Simulation summary

compound & space group & case & measured & theory & mean atomic volume [A^3/atom] \\
\hline
SnGeSi2O8 & Cmmm & -1.6% biaxial strain in the (001) plane & - & DFT (PBE) & 9.4 \\
Li3Bi & P63/mmc & - & - & DFT (PBEsol) & 20.5 \\
BST50 (BaSrTi₂O₆) & P4/mmm, No. 123 & - & - & PET-OMat-S (machine-learned potential) & 12.7 \\
B1 cadmium sulphide & - & - & CdS (F-43m): volume = 24.81 Å³/atom (diffraction) & DFT (PBEsol) & 19.8 \\
HfCoSi₂ & Pmmm, No. 47 & - & - & r2SCAN meta-GGA & 13.7 \\
TaNbCN & Cm, No. 8 & - & - & DFT (PBEsol) & 10.9 \\
ScZnInO₄ & R3m, No. 160 & +1% equibiaxial strain in (0001) & - & DFT-LDA & 12.4 \\
Hf₂TiSiO₈ & I4̄m2, No. 119 & - & - & MACE-MPA-0 (machine-learned potential) & 11.7 \\
HfSn₃O₈ & P4̄m2, No. 115 & - & - & DFT (PBEsol) & 11.3 \\
InGa₄N₅ & I4̄m2, No. 119 & - & - & DFT (PBEsol) & 12.1 \\
Li4SrSe2I2 & P4/mmm & +2% uniaxial strain along [110] & - & RPBE & 31.0 \\
TiAgAl₂ & P4/mmm, No. 123 & 6 GPa & - & r2SCAN meta-GGA & 15.2 \\
Mg2TiSnO6 & R3 & - & - & DFT (PBEsol) & 10.8 \\
LiOH & P4/nmm & -2.4% uniaxial strain along [110] & unstrained LiOH (P4/nmm): volume = 9.08 Å³/atom (diffraction) & PBE+D3(BJ) & 8.2 \\
type-VIII clathrate silicon & - & - & Si (Fd-3m): volume = 20.02 Å³/atom (diffraction) & Stillinger-Weber (force field) & 22.5 \\
InAlAsSb & P3m1, No. 156 & -0.75% equibiaxial strain in (101̄0) & - & DFT (PBEsol) & 28.3 \\
Ge₂Si & I4̄m2, No. 119 & +2% equibiaxial strain in (110) & - & DFT-LDA & 22.1 \\
Ti3Te4 & C2/m & +1% biaxial strain in the (001) plane & - & PET-OMat-S (machine-learned potential) & 24.8 \\
Nb₅N₆ & P6₃/mcm, No. 193 & -1.5% equibiaxial strain in (101̄0) & unstrained Nb5N6 (P63/mcm): volume = 11.02 Å³/atom (diffraction) & PET-MAD-S 1.6 (machine-learned potential) & 10.9 \\
Hf₂TiSnO₈ & P2, No. 3 & - & - & DFT (PBEsol) & 11.6 \\
MnFe₂Ni₉ & P3̄m1, No. 164 & under uniaxial strain of -1.5% in the [112̄0] direction & - & DFT (PBEsol) & 10.6 \\
RuCoNiSi6 & P3m1 & +2% biaxial strain in the (0001) plane & - & MACE-MPA-0 (machine-learned potential) & 14.1 \\
PtNiCu6 & P4/mmm & +3% biaxial strain in the (001) plane & - & PET-OMat-S (machine-learned potential) & 12.3 \\
silver sulphide (Ag₂S) & Fm3̄m, No. 225 & - & Ag2S (P21/c): volume = 18.95 Å³/atom (diffraction) & PBEsol+D3(BJ) & 18.4 \\
TiMoN₂ & P3m1, No. 156 & -1.5% equibiaxial strain in (101̄0) & - & DFT (PBEsol) & 9.4 \\
TlPbCl2Br & Pmma & at 3 GPa & - & DFT-LDA & 29.3 \\
cubic barium chloride & - & - & volume = 32.95 Å³/atom (diffraction) & DFT (PBE) & 33.8 \\
B32 LiCd & - & - & - & DFT (PBE) & 19.1 \\
6H-CdI2 & P3m1 & - & CdI2 (R-3m): volume = 35.47 Å³/atom (diffraction) & r²SCAN+rVV10 & 35.9 \\
Ga3Al3Sb3Bi2As & Cm & - & - & DFT (PBE) & 29.9 \\
HfSi₂O₆ & C222, No. 21 & 2 GPa & - & DFT (PBE) & 16.7 \\
PdPtCo2O4 & C2/m & +1% uniaxial strain along [001] & - & DFT (PBE) & 10.6 \\